rutile ZnF2 (P42/mnm), no spin by r2SCAN+U → computed smallest valence-to-conduction band separation at the same k-point 4.28 eV; vs measured: ZnF2 (P42/mnm): band gap = 7.0 eV
CsAgCl2 (Cmcm) by HSEsol → computed smallest valence-to-conduction band separation at the same k-point 4.07 eV, ρ 4.48 g/cc, E_compound − E_competing phases -3 meV per atom
bismuth tellurium iodide (BiTeI) (Pnma) by HSE06 → computed smallest valence-to-conduction band separation at the same k-point 1.70 eV; vs measured: BiTeI (P-3m1): band gap = 0.38 eV
AlOCl (Pca21) by HSE06 → computed smallest valence-to-conduction band separation at the same k-point 5.63 eV
BeCl₃Na (C2/m) by r2SCAN0 → computed smallest valence-to-conduction band separation at the same k-point 8.18 eV, ρ 2.07 g/cc
NaO₆UV (P3) by HSE06 → computed smallest valence-to-conduction band separation at the same k-point 3.20 eV
zinc-blende cobalt monoselenide by r2SCAN+rVV10 → computed smallest valence-to-conduction band separation at the same k-point 0.98 eV
HgHCl (P4/nmm) by HSE06 → computed smallest valence-to-conduction band separation at the same k-point 5.34 eV
HfMgN₂ (R3̄m) by HSE06 → computed smallest valence-to-conduction band separation at the same k-point 3.46 eV
LiBO2 (P21) by HSE06 → computed smallest valence-to-conduction band separation at the same k-point 6.99 eV, ρ 2.14 g/cc, E_compound − E_competing phases 17 meV per atom; vs measured: LiBO2 (P21/c): optical gap = 7.56 eV (vacuum-UV transmission cutoff), density = 2.18 g/cm³
anhydrous lithium hydroxide (LiOH) (P4/nmm) by HSE06 → computed smallest valence-to-conduction band separation at the same k-point 6.04 eV
Be₃Cu₂Te₄ (P4̄3m) by HSE06 → computed smallest valence-to-conduction band separation at the same k-point 1.52 eV